Simulation summary

Al3Cu4Hf [No. 123]
functional: DFT (PBEsol)
density: 7.745 g cm⁻³
mean nearest-neighbour distance: 2.585 Å
length of lattice vector a: 4.117 Å
unit cell dimension c: 6.497 Å
mean distance d_avg of the 13 nearest atoms from the Cu site: 2.741 Å

CdO [R3m]
functional: DFT (PBEsol)
cell volume per atom: 16 Å^3/atom
experimental value: CdO (Fm-3m): volume 12.94 Å³/atom (diffraction)

AsGaO2S [No. 99]
functional: r²SCAN+D3(BJ)
cell volume per atom: 14 Å^3/atom

TaC [No. 63]
functional: MS0
cell volume per atom: 12 Å^3/atom
experimental value: TaC (Fm-3m): volume 11.04 Å³/atom (diffraction)

Ag2CdGeS2Se2 [Fmm2]
functional: DFT (r2SCAN)
remark: doubtful
directional harmonic mean hole mass ⟨1/mh*⟩⁻¹: 0.262 m0

BaLaZn2Sn2 [P-3m1], on the lattice of BaSrZn2Sn2
functional: DFT (PBEsol)
room-temperature resistivity: 103 μΩ-cm

ZrHf2S4Se2 [No. 8]
functional: HSE06+D3
density: 5.684 g cm⁻³
mean nearest-neighbour distance: 2.561 Å
length of lattice vector a: 6.353 Å
b: 11.00 Å
unit cell dimension c: 6.140 Å
angle β between the conventional lattice vectors a and c: 90.03 degrees

Al2Sc3N5 [No. 166]
functional: r²SCAN0
calculated smallest valence-to-conduction band gap at the same k-point: 3.739 eV